{"formula": "tetragonal AlLaZnIn2", "sg": "I-4m2", "case": "cell parameters taken from MgLaZnIn2", "xc": "HSE06", "calculated band gap [eV]": 0.00}
{"formula": "4H-tin(IV) sulfide", "sg": "P63mc", "case": "shear strain of +5.4% between the [0001] and [1-100] directions", "xc": "HSE06+D3", "calculated band gap [eV]": 2.32, "measured": "unstrained SnS2 (4-layer polytype, P63mc): band gap = 2.22 eV (optical absorption)"}